First-principles data

Task: estimate the HSEsol+SOC result for CaY2Cu (110) in P4/mmm, #123 (thickness t = 9.9 Å).
Answer: theoretical band gap 0.00 eV

Q: What does hybrid DFT (HSE06) give for the (11-20) surface of Cs3F2Cl in P-3m1 (11.0 Å film)?
A: The theoretical band gap is 5.13 eV.

Q: What does HSE12s give for the (110) surface of Sc4Ni2GaGe4 in C2/m (11.4 Å film)?
A: The theoretical band gap is 0.00 eV.

Task: estimate the HSEsol result for ZrTiAs in I4/mmm.
Answer: theoretical band gap 0.00 eV

Q: What does HISS give for ZrPdIn2 in P4/mmm?
A: The theoretical band gap is 0.00 eV.

Task: estimate the HISS result for the (11-20) surface of Pt3Cu4 in R3m (4.0 Å film).
Answer: theoretical band gap 0.00 eV

Task: estimate the rev-vdW-DF2 result for MgLaZn2In (100) in I-4m2, #119 (thickness t = 8.8 Å).
Answer: theoretical band gap 0.00 eV

Q: What does HSEsol give for the (010) surface of Ca2AlGeAs in P21/m (4.2 Å film)?
A: The theoretical band gap is 0.85 eV.

Q: What does hybrid DFT (HSE06) give for Mg4In3Ga in P4/mmm?
A: The theoretical band gap is 0.00 eV.

Task: estimate the hybrid DFT (HSE06) result for the (110) surface of AuZn2Ga in P4/mmm (12.3 Å film).
Answer: theoretical band gap 0.00 eV

Task: estimate the hybrid DFT (HSE06) result for ZrAgZn2 in Cmcm, #63.
Answer: theoretical band gap 0.00 eV

Task: estimate the WC result for a (110) thin film of TaPt (approximately 9 Å in thickness, {11-22}-oriented in the parent hexagonal frame, palladium in place of the outermost platinum).
Answer: theoretical band gap 0.00 eV

Q: What does DFT (LDA) give for CaH2 in Fm-3m, #225?
A: The theoretical band gap is 0.00 eV.

Task: estimate the DFT (PBEsol) result for TaPt2 (001) in Pnma, #62 (thickness t = 8.5 Å).
Answer: theoretical band gap 0.00 eV

Q: What does GW (G0W0@r2SCAN) give for GeSe2 in P41212, #92?
A: The theoretical band gap is 2.35 eV.
Experimentally, GeSe2 (amorphous) has an optical gap of 2.18 eV (298 K, Tauc gap).

Q: What does DFT (r2SCAN) give for FrRb2TaTe4 in I-42m, #121?
A: The theoretical band gap is 1.66 eV.

Q: What does hybrid DFT (HSE06) give for ordered Cd0.6Hg0.4S0.8Se0.2 (100) in I-4m2, #119 (thickness t = 8.3 Å)?
A: The theoretical band gap is 1.78 eV.

Q: What does DFT (r2SCAN) give for Ba2Se3 (010) in P-1, #2 (thickness t = 4.9 Å)?
A: The theoretical band gap is 2.31 eV.

Task: estimate the DFT (r2SCAN) result for Mo2RuNi in I4/mmm, #139.
Answer: theoretical band gap 0.00 eV

Q: What does DFT (PBEsol) give for ZrWMoN2 (010) in Cc, #9 (thickness t = 7.8 Å)?
A: The theoretical band gap is 0.00 eV.

Q: What does hybrid DFT (HSE06) give for UBi2O6 in P-3m1?
A: The theoretical band gap is 3.26 eV.

Task: estimate the hybrid DFT (HSE06) result for BaPb3Mg2F12 in Amm2, #38.
Answer: theoretical band gap 6.46 eV

Q: What does DFT (r2SCAN) give for Hf5TaRu6 (001) in Immm, #71 (thickness t = 6.8 Å)?
A: The theoretical band gap is 0.00 eV.

Q: What does DFT (r2SCAN) give for Nb (001) in Cccm, #66 (thickness t = 21.6 Å)?
A: The theoretical band gap is 0.00 eV.
Measurements on bulk Nb (Im-3m) find a band gap of 0 eV (a metal, no gap).

Task: estimate the HISS result for ordered Hf0.5Ti0.5Ag5 in I4/mmm, #139.
Answer: theoretical band gap 0.00 eV

Task: estimate the HSE12 result for Cd2ZnWO6 (010) in P21/c, #14 (thickness t = 11.0 Å).
Answer: theoretical band gap 4.28 eV

Q: What does HSEsol give for the (110) surface of Sc4AgZn in P4/mmm (4.6 Å film)?
A: The theoretical band gap is 0.00 eV.

Task: estimate the N12-SX result for Nb2O3 (10-11) in R-3, #148 (thickness t = 12.5 Å).
Answer: theoretical band gap 1.13 eV

Task: estimate the hybrid DFT (HSE06) result for Y3PAs2 in Immm, #71.
Answer: theoretical band gap 0.00 eV

Task: estimate the BEEF-vdW result for the (11-20) surface of In5P3As2 in R-3m (3.9 Å film).
Answer: theoretical band gap 0.00 eV
In experiments on In5P3As2 (alloy, F-43m), the band gap is 0.93 eV (film, 4 K, photoluminescence).

Q: What does GAM give for HfZr2 (001) in Cmcm, #63 (thickness t = 7.6 Å)?
A: The theoretical band gap is 0.00 eV.
As measured, bulk HfZr2 (phase not stated) has a band gap of 0 eV (a metal, no gap).

Task: estimate the DFT (r2SCAN) result for GaMoO4F in P4/nmm, #129.
Answer: theoretical band gap 3.39 eV